DFT results

AlNi₅ (C2/m) | GGA-PBE | average distance d_avg from Al to the 12 nearest atoms: 2.512 Å | average distance d_avg from Ni to the 12 nearest atoms: 2.509 Å
NaLaTe₂(10-10) surface (R-3m), 4.0 Å thin film | GGA-PBEsol | computed min. direct gap: 0.603 eV
BiSbI₆ (R3), 2D form, 1 ML | revPBE+D3 | directionally averaged hole effective mass (harmonic mean): 1.765 mₑ
ZnPb (Pm-3m) | WC (remark: doubtful) | N(E) within ~0.4 eV of EF: 0.452 states/eV per atom
TiO, slab cut parallel to the (10-11) plane, ~7 Å thick, outermost O replaced by S | HSE03 (remark: doubtful: this k-mesh is coarse for a metal) | electron work function: 4.28 eV
GdCl₃ (P6₃/m) | r²SCAN | net spin moment: 1.75 μB/atom [experiment: saturation moment per atom = 1.75 μB]
ZrVF₆ (I4/mmm), neutral zirconium-on-vanadium antisite, 32-atom supercell | r²SCAN | average outward displacement of the defect's nearest neighbors: 0.022 Å | largest displacement of a host atom: 0.074 Å
Ti4AlGeC2 (P-6m2), In substituting for Ge, 1 in 4 | WC | N(E) within ~0.4 eV of EF: 0.363 states/eV per atom
BiSbTe₃ (C2/m), neutral bismuth-on-antimony antisite, 30-atom supercell, referenced to the pure elements | r²SCAN+D3(BJ) (remark: doubtful: it includes the strain energy of another functional's geometry) | formation enthalpy: -0.31 eV
Sn₂GeSiO₈ (Imm2) | r²SCAN | E_f: -2.05 eV atom⁻¹
FeCo (Pm-3m) | GGA-PBEsol | N(E) within ~0.2 eV of EF: 0.753 states/eV per atom | spin polarization near the Fermi level: -64.66 % | highest spin moment of any atom: 2.683 Bohr magnetons [experiment: ordered moment = 2.9 μB (for Fe, ordered alloy, neutron diffraction and magnetometer)]
HgMg₂SeTe₂(100) surface (Imm2), 6.7 Å thin film | PET-MAD-S 1.6+D3(BJ) (machine-learned potential) | surface energy σ: 0.45 J/m²
Tl₃AsSeS₂ (Cm) | r²SCAN | crystallographic density Dx: 6.904 g/cm3 | average nearest-neighbor distance: 2.609 Å | length of lattice vector a: 7.209 Å | b: 10.28 Å | cell parameter along the c axis: 6.085 Å | lattice angle β of the conventional cell: 117.5 degrees
WNbSe₂Te₂ (P3m1), neutral missing niobium atom, 24-atom supercell, referenced to the pure elements | PET-OMAD-S (machine-learned potential) (remark: doubtful: it includes the strain energy of another functional's geometry) | formation enthalpy: 3.21 eV
alpha-Sr₂VO₄ | GGA-PBE | length of lattice vector a: 3.830 Å | cell parameter along the c axis: 12.78 Å | crystallographic density Dx: 5.139 g/cm3 | average nearest-neighbor distance: 2.113 Å | shortest nearest-neighbor distance: 1.915 Å [experiment: a = 3.837, c = 12.543 Å (powder, 280 K, high-resolution synchrotron XRD)]
rock-salt AgCl(001) surface (Fm-3m), 8.4 Å thin film | r²SCAN (remark: doubtful: it includes the strain energy of another functional's geometry) | surface energy σ: 0.25 J/m²
Sb₂S₃ (Pnma) | HSE06@PBE | computed band gap: 1.71 eV [experiment: band gap = 1.7 eV (orthorhombic stibnite, single crystal, optical absorption)]
tetragonal WSi₂, niobium on the tungsten site, (001)-oriented, in-plane biaxial strain of -2.4%, 1 of 9 sites doped | RPBE | N(E) within ~0.4 eV of EF: 0.176 states/eV per atom
K₆BiSbS₈ (Cm) | PET-OMat-S+D3(BJ) (machine-learned potential) | E_f: -0.95 eV atom⁻¹
ordered Sn₀.₅Si₀.₅O₂ (Cmmm) | PBE0@PBE | computed min. direct gap: 4.783 eV
ordered Ge₀.₅Si₀.₅O₂ (P2₁2₁2), neutral missing silicon atom, 24-atom supercell, referenced to the pure elements | MACE-MPA-0 (machine-learned potential) | formation enthalpy: 12.78 eV
W₃Ge₂Si₄(110) surface (C2/m), 7.6 Å thin film | PBE+SOC | N(E) within ~0.2 eV of EF: 0.474 states/eV per atom
Mg₃HgZn₄S₈ (R3m) | GGA-PBEsol | me*: 0.17 mₑ
Li₆ZnCl₈ (Fm-3m), neutral zinc-on-lithium antisite, 30-atom supercell, referenced to the pure elements | PBEsol+D3 (remark: doubtful: it includes the strain energy of another functional's geometry) | formation enthalpy: 3.88 eV
AlSb(110) surface, 17.6 Å thin film | RPBE | valence band maximum below the vacuum level: 4.76 eV [experiment: ionisation energy = 5.15 eV (single crystal, (110) face, photoelectric threshold)]
Hf2TiC3 (P-3m1), V substituting for Ti, 1 in 4 | PET-OMat-S (machine-learned potential) | ΔE_sub: 0.95 eV
ZrTe2 (P-3m1), sheet, 4 layers | optB88-vdW | electron work function: 5.11 eV
Ga₂AlAsSb₂ (I-4m2) | GGA-PBEsol | E_f: 0.02 eV atom⁻¹
TaMoSe₄, 2D form | revPBE | electron work function: 5.31 eV
SiO₂ (R32) | HSE06@PBE | computed widest band gap in the vicinity of the Fermi level: 7.381 eV | computed energy gap between occupied and unoccupied states: 7.381 eV [experiment: SiO2 (amorphous, fused silica): band gap = 9.0 eV (298 K)]
ordered TiSi₀.₅Ge₀.₅ (Pmmm), gallium on the germanium site, 1 of 8 replaced | GGA-PBEsol | ΔE_sub: 0.12 eV
Co₁₀Ag₃Pd (Pm) | DFT-LDA | net spin moment: 1.20 μB/atom